First-principles data

sanmartinite (zinc tungsten oxide) by PBEsol (remark: without LO-TO splitting) => top zone-centre optical mode 880 cm-1; vs lab value: highest zone-centre phonon = 906 cm⁻¹ (Raman spectroscopy)
Cs2TeCl4I2 (I4/m) by r2SCAN-L => volume 36.7 Å³ per atom
silicon monophosphide (SiP) (R-3m), (0001) in-plane biaxial strain of +1% by r2SCAN+D3(BJ) => a 3.552 Å, ρ 2.394 g cm⁻³, mean NN distance 2.267 Å, smallest first-neighbour distance of phosphorus 2.267 Å, longest P–neighbour distance in the first coordination sphere 2.267 Å; vs lab value: unstrained SiP (Cmc21): density = 2.4 g/cm³ (powder)
YScCS (P6_3mc) by HSE06 (remark: doubtful) => computed energy gap 0.64 eV
Bi2In2S5O (P1) by PBEsol (remark: without LO-TO splitting) => top zone-centre optical mode 463 cm-1
ordered AlP0.2Sb0.8 (R3m) by vdW-DF2 => volume 29.9 Å³ per atom
MnRh2Al3 (P4/mmm) by MACE-MPA-0 (machine-learned potential) => formation energy from the elements -0.81 eV/atom
In2CO (R-3m) by r2SCAN => ρ 7.240 g cm⁻³, mean NN distance 2.238 Å, a 3.472 Å, c 33.97 Å, average In-site bond length (first coordination sphere) 2.310 Å
La2InSbTe6 (Cm) by rVV10 => formation energy from the elements -0.78 eV/atom
LuZr3 (P-6m2) by PBEsol => volume 23.4 Å³ per atom
Ba2LaTaO6 (R-3), -1.2% biaxial strain in the (10-10) plane by HSE06 => volume 15.9 Å³ per atom
Ga4GeSb2Te (I-42m) by PET-MAD-S 1.6 (machine-learned potential) => bulk modulus B 50 GPa